| crystal | space group | case | theory | remark | magnetic moment [μB/atom] | observed |
|---|---|---|---|---|---|---|
| hexagonal MnNBr | P-6m2 | at 4 gigapascals | r²SCANh | not the ground state | 1.33 | - |
| Pb2FeNbO6 | Fm-3m | spins alternating (111) planes | hybrid DFT (HSE06) | - | 0.00 | - |
| monoclinic MnFe2 | C2/m | biaxial ε_∥ = -1.6%, (010) plane | DFT (PBEsol) | - | 0.00 | - |
| BaFe2TiO6 | R3 | - | HSEsol | - | 0.00 | - |
| orthorhombic Ba2SrV6O18 | C222 | - | PBE+U | - | 0.00 | - |
| rokühnite (H4FeO2Cl2) | - | (010) in-plane biaxial strain of +1.5%, no out-of-plane cell relaxation | PBEsol+U | - | 0.44 | unstrained H4FeO2Cl2 (C2/m): saturation moment per atom = 0.4722 μB (in a saturating field, 4 K, static-field magnetization) |
| orthorhombic MnS | Cmc2_1 | - | revPBE | - | 0.00 | - |
| MnPS3 | C2/m | +2.4% biaxial strain in the (001) plane, other dimensions held | DFT (PBE) | - | 0.00 | - |
| orthorhombic Mn4O5 | Cmcm | - | DFT (PBE) | not the ground state | 1.93 | - |
| cubic AuInCr4Se8 | F-43m | - | DFT (r2SCAN) | - | 0.86 | - |
| orthorhombic Bi2RuAlO6 | Pmm2 | lattice fixed to that of Bi2RuFeO6 | DFT (r2SCAN) | - | 0.04 | - |
| orthorhombic MnFe2Co4Ni5 | Pmmm | +1.2% uniaxial deformation along [001] | DFT (PBEsol) | - | 1.36 | - |
| hexagonal RhCo | P-6m2 | biaxial ε_∥ = -2%, (0001) plane | DFT (PBEsol) | - | 1.20 | - |
| cubic Mn3InC | Pm-3m | ferromagnetic order | DFT (r2SCAN) | - | 1.72 | - |
| trigonal Sr2GeCrO6 | P-3m1 | - | DFT (PBEsol) | - | 0.20 | - |
| tetragonal Mo2FeB2 | P4/mbm | under uniaxial strain of +2% in the [100] direction, other dimensions fixed | SCAN | - | 0.47 | - |
| monoclinic HCrO2 | Pm | +2.4% uniaxial deformation along [001] | RPBE | - | 0.00 | - |
| rhombohedral FeCo3O8 | R-3 | - | DFT (PBE) | - | 0.21 | - |
| CuFeCl4 | - | sheet, +1% biaxial strain in its plane | WC | - | 0.83 | - |
| CrMoO6 | P4/mmm | on the lattice of WMoO6 | DFT (PBE) | - | 0.04 | - |
| tetragonal FeCo7 | P4/mmm | -0.5% uniaxial deformation along [100] | DFT (PBE) | - | 1.73 | - |
| cubic MoCo2 | Fd-3m | - | DFT (PBEsol) | - | 0.43 | - |
| trippkeite (CuAs2O4) | - | - | DFT (r2SCAN) | - | 0.14 | net moment = 0.15 μB/atom (at 1.85 K, by SQUID magnetometry, on randomly oriented crystals) |
| EuAu2CdGe | P4/nmm | - | PBE+U | - | 0.00 | - |